According to PBE, SrAl2ZrO6 (P4/mmm) (at 4 GPa) has a m_e* of 0.62 mₑ.

At the r²SCAN+rVV10 level, hexagonal diamond silicon (P6₃/mmc) shows a volume per atom of 20 A^3/atom. As measured, Si (Fd-3m) has a volume of 20.02 Å³/atom (diffraction).

According to r²SCAN+D3(BJ), BaInO₂I (Cmcm) (remark: doubtful) has a harmonic average of the effective mass of holes over crystal directions of 1.305 mₑ.

At the LDA level, KHfAsCl2 (P-6m2) (remark: doubtful) shows a m_e* of 1.49 mₑ.

At the PBE level, ordered Ga₀.₄Al₀.₆As₀.₈Sb₀.₂ (R3m) shows a volume per atom of 25 A^3/atom.

At the PET-OMat-S+D3(BJ) (machine-learned potential) level, 1T-tin disulfide shows a volume per atom of 23 A^3/atom.

According to EAM (force field), Fe₂CoPt (R3m) (remark: without LO-TO splitting) has a highest optical phonon frequency at Γ of 276 cm-1.

According to PBE+D3(BJ), ordered W₀.₇₅Mo₀.₂₅Te₂ (Pm) (at 2 GPa) has an electronic density of states near the Fermi level (within about 0.4 eV) of 0.312 states/eV per atom.

According to HSE06, Sr₂TiMoO₆ (I4/m) (+2% equibiaxial strain in (110), other strain components zero) has a net magnetization of 0.2 μB/atom.

At the PBEsol level, delta′-dititanium nitride (I4₁/amd) shows a crystal density of 4.926 g/cc, a mean distance to the closest neighbouring atom of 2.030 Å, a cell length a of 4.106 Å, a lattice parameter c of 8.775 Å and an average distance from the Ti site to its 3 nearest neighbors of 2.050 Å. Measurements on it find a = 4.149, c = 8.786 Å (δ). Measurements on Ti2N (P42/mnm) find a density of 4.91 g/cm³ (X-ray density).

According to PBEsol, LiCuBi (F-43m) has a crystal density of 7.552 g/cc, a mean distance to the closest neighbouring atom of 2.712 Å, a cell length a of 6.264 Å and an average distance from the Cu site to its 4 nearest neighbors of 2.712 Å.

According to r²SCAN+rVV10, Sn2GeSi (P-4m2) (+0.5% biaxial strain in the (001) plane) has a volume per atom of 28 A^3/atom.

According to r2SCAN, ordered Ge₀.₄Si₀.₆ (C2/m) (+2% equibiaxial strain in (001), other strain components zero) (remark: doubtful) has a strain energy E_s of 10.40 meV/atom.

According to PBEsol, Sn2Ge3Si3 (Cm) has a volume per atom of 24 A^3/atom.

According to PBE, In₂Hf₂O₇ (C2/m) (at the lattice parameters of In₂Ge₂O₇) (remark: doubtful) has a harmonic average of the effective mass of holes over crystal directions of 1.533 mₑ.

According to PBE+D3, a two-dimensional crystal of germanium selenide (biaxially strained in plane by -0.5%) has a strain energy E_s of 0.391 meV/atom and an average in-plane stress (tensile positive) of -0.213 N/m.